First-principles data

Within HSE06, ZnMg2Te3 (Cc, no. 9) is found to have a calculated direct gap Eg^dir of 2.93 eV and a calculated band gap with SOC of 2.64 eV.
Within HSE06, BiYCaSrO6 (P-1, no. 2) is found to have a calculated direct gap Eg^dir of 4.00 eV and a calculated band gap with SOC of 3.85 eV.
When BaF2 (Fm-3m) is measured, the smallest direct gap is 11.0 eV (fluorite, single crystal, Γ15-Γ1 interband transition, above exciton peak, reflection spectra) and the band gap is 10.5 eV. Within HSE06, cubic BaF2 is found to have a calculated direct gap Eg^dir of 8.87 eV and a calculated band gap with SOC of 8.74 eV.
AgHoS2 (P43212, no. 96) was studied in r2SCANh (remark: 4f levels left out), where its calculated direct gap Eg^dir equals 2.60 eV and its calculated band gap with SOC equals 2.59 eV.
Within HSE06+D3, 3R-ZrCl2 (R3m, no. 160) is found to have a calculated direct gap Eg^dir of 2.09 eV, a mass per unit volume of 4.41 g/cc and an energy relative to competing phases of -111 meV per atom.
Within HSE06, HfNiF6 (Fm-3m, no. 225) is found to have a calculated direct gap Eg^dir of 6.66 eV, a calculated band gap with SOC of 6.60 eV, a mass per unit volume of 4.54 g/cc and an energy relative to competing phases of -28 meV per atom.
Within HSE06, InBiTe (Pnma, no. 62) is found to have a calculated direct gap Eg^dir of 1.07 eV.
Experiment gives PbGeO3 (phase not stated) a density of 6.54 g/cm³ (single crystal). PbGeO3 (R-3, no. 148) was studied in HSE06+D3, where its calculated direct gap Eg^dir equals 4.32 eV, its mass per unit volume equals 7.43 g/cc and its energy relative to competing phases equals -21 meV per atom.
Ba2Ge3O8 (C2/m, no. 12) was studied in r2SCANh, where its calculated direct gap Eg^dir equals 4.61 eV, its calculated band gap with SOC equals 4.13 eV, its mass per unit volume equals 5.81 g/cc and its energy relative to competing phases equals 120 meV per atom.
Within HSE06, Al4SnSb2Te (I-42m) is found to have a calculated direct gap Eg^dir of 1.73 eV.
Within HSE06, Ga2BaO4 (P63, no. 173) is found to have a calculated direct gap Eg^dir of 4.84 eV.
In experiments on Al2Sr3As4 (C2/c), the density is 4.259 g/cm³ (monoclinic, 200 K, from X-ray cell). Within r2SCANh, Al2Sr3As4 (C2/c, no. 15) is found to have a calculated direct gap Eg^dir of 1.97 eV, a calculated band gap with SOC of 1.94 eV, a mass per unit volume of 4.23 g/cc and an energy relative to competing phases of -39 meV per atom.
Measurements on Cu2CdSiS4 (orthorhombic, Pmn21) find a band gap of 2.45 eV. Cu2CdSiS4 (I-42m) was studied in r2SCAN, where its calculated direct gap Eg^dir equals 1.40 eV.
As measured, MgAl2S4 (Pnma) has a band gap of 4.33 eV (single crystal, 13 K, optical absorption). Within r2SCAN+rVV10, MgAl2S4 (Pnma) is found to have a calculated direct gap Eg^dir of 3.48 eV.
Within HSE06, Ta3AuO8 (Ibam, no. 72) is found to have a calculated direct gap Eg^dir of 3.00 eV.
GaAg2BS4 (I-4, no. 82) was studied in HSE06, where its calculated direct gap Eg^dir equals 2.95 eV.
When BiYO3 (defective fluorite-type cubic, Fm-3m) is measured, the smallest direct gap is 3.6 eV (film, spectroscopic ellipsometry and optical transmission). BiYO3 (R3c, no. 161) was studied in r2SCANh, where its calculated direct gap Eg^dir equals 4.57 eV, its calculated band gap with SOC equals 3.92 eV, its mass per unit volume equals 7.19 g/cc and its energy relative to competing phases equals 74 meV per atom.
Within r2SCANh, Mg2GeSiN4 (Pmn21, no. 31) is found to have a calculated direct gap Eg^dir of 3.91 eV, a calculated band gap with SOC of 3.91 eV, a mass per unit volume of 3.86 g/cc and an energy relative to competing phases of 55 meV per atom.
Within HSE06, AgSmO2 (R-3m, no. 166) (remark: 4f levels left out) is found to have a calculated direct gap Eg^dir of 4.25 eV.
Sc2PbTe4 (I41/amd, no. 141) was studied in HSE06, where its calculated direct gap Eg^dir equals 1.52 eV.
AlGaAg2Se2S2 (C2, no. 5) was studied in HSE06, where its calculated direct gap Eg^dir equals 2.31 eV and its calculated band gap with SOC equals 2.28 eV.
BaAg6O4 (Pnna) was studied in HSE06, where its calculated direct gap Eg^dir equals 2.14 eV, its calculated band gap with SOC equals 2.06 eV, its mass per unit volume equals 7.08 g/cc and its energy relative to competing phases equals -5 meV per atom.
orthorhombic NaBH4 was studied in HSE06, where its calculated direct gap Eg^dir equals 7.85 eV.
Within HSE06, Sn3Se4 (Pbam, no. 55) is found to have a calculated direct gap Eg^dir of 0.56 eV and a calculated band gap with SOC of 0.46 eV.